- Cu5 Lu1 (space group F-43m): DFT (PBE) mean density of states in a window of roughly ±0.4 eV centred on EF 0.493 states/eV per atom
- O4 Pb1 Sn2 (space group P4_2/mbc): r2SCAN meta-GGA bulk elastic modulus 52 GPa
- Ga3 Ni2(0001) (space group P-3m1), slab thickness = 14.8 Å: DFT (PBE) E_surf 1.36 J/m2
- chromium tantalate(110) (space group I4_1md), slab thickness = 7.0 Å: r2SCAN meta-GGA average nearest-neighbor distance ⟨dNN⟩ 1.904 Å, slab thickness between the outermost nuclei 6.574 Å, minimum nearest-neighbour distance 1.846 Å
- GaAlN2 (space group Cm), neutral Al vacancy (site 1 of 3), 36-atom cell, from the pure elements: PET-OMat-S (machine-learned potential) ΔEf 9.20 eV
- In2AlPAs2 (space group P3m1): MACE-MPA-0 (machine-learned potential) (remark: without LO-TO splitting) ω_max(Γ) 337 cm-1
- Cl1 P1 Pb1 Sn1 (space group R3m), Se_P defect, 1 out of 7: DFT (PBE) substitution energy E_sub -0.43 eV
- monoclinic ZrO2 (space group P21/c), (010) surface, 5.2 Å film: vdW-DF-cx conduction band minimum below the vacuum level 1.30 eV; vs experiment: ZrO2 (phase not stated): electron affinity 2.5 eV
- Ga1 In1 Se1 Te1 (space group Cm): PBE+D3(BJ) formation energy -0.36 eV atom⁻¹
- platinum diarsenide(11-20) (space group P-3m1), slab thickness = 9.0 Å: PW91 computed bandgap 0.00 eV; vs experiment: bulk PtAs2 (Pa-3): band gap 0.5 eV (ceramic, thermal gap, approximate, resistivity vs temperature)
- Ag9 Au1 Bi2 (space group Cmmm): PW91 mean density of states in a window of roughly ±0.4 eV centred on EF 0.297 states/eV per atom
- Ge1 Pt2 Si1 (space group Pmn2_1): DFT (PBE) atomic volume 16.1 A^3/atom
- Cr1 N2 Ti1 (space group P4/mmm): DFT (PBE) net magnetization 0.63 Bohr magnetons per atom
- Ge1 Si1(100) (space group Pmna), H-capped slab of thickness 4.0 Å: DFT (PBE) slab thickness between the outermost non-H nuclei 1.959 Å, closest contact distance among atoms other than hydrogen 2.356 Å
- Ge3 N8 Si3 (space group R3): PBE0 computed widest band gap in the vicinity of the Fermi level 5.434 eV, computed energy gap between occupied and unoccupied states 5.434 eV
- rhombohedral tungsten disulfide: PBE0 computed minimum direct energy gap 3.084 eV; vs experiment: smallest direct gap 2.06 eV (3R, 77 K, A exciton transition energy, exciton binding not added)
- Ag2 Cu1 Sn1(010) (space group P2_1/m), slab thickness = 4.6 Å: r2SCAN meta-GGA (remark: doubtful: it includes the strain energy of another functional's geometry) E_surf 0.74 J/m2
- Au1 In4 (space group C2/m): DFT (PBEsol) mean density of states in a window of roughly ±0.2 eV centred on EF 0.394 states/eV per atom
- Ba1 Fe2 O8 P2 (space group P-1): DFT (PBE) formation energy -2.14 eV atom⁻¹
- ceria (space group I4/mmm), H_O defect, doped at 1 in 16, biaxially strained by +1.6% in the (001) plane: DFT (PBE) lattice constant a 3.925 Å, cell length c 5.429 Å, mean dopant-site bond length (CN = 4) 2.435 Å, ΔV/V (per-atom volumes) 0.274 %
- Ni1 Pt1 Si2(100) (space group Pmn2_1), slab thickness = 7.0 Å: DFT (PBE) (remark: doubtful: it includes the strain energy of another functional's geometry) E_surf 1.76 J/m2
- r-boron nitride, 2D sheet, 1 monolayer: r2SCAN meta-GGA computed bandgap 5.26 eV; vs experiment: BN (R3m): optical gap 6.15 eV (film, 1 layer, 4 K, deep-UV reflectance contrast)
- wurtzite zinc sulfide(10-10) (space group P6_3mc), slab thickness = 9.8 Å: HSE06@PBE computed minimum direct energy gap 3.511 eV; vs experiment: bulk ZnS (2H, P63mc): band gap 3.91 eV (2 K, gap at Gamma)
- O8 Ti3 W1 (space group Cmmm): r2SCAN meta-GGA (remark: doubtful) mean density of states in a window of roughly ±0.4 eV centred on EF 0.377 states/eV per atom, spin polarisation in the vicinity of the Fermi level 62.01 %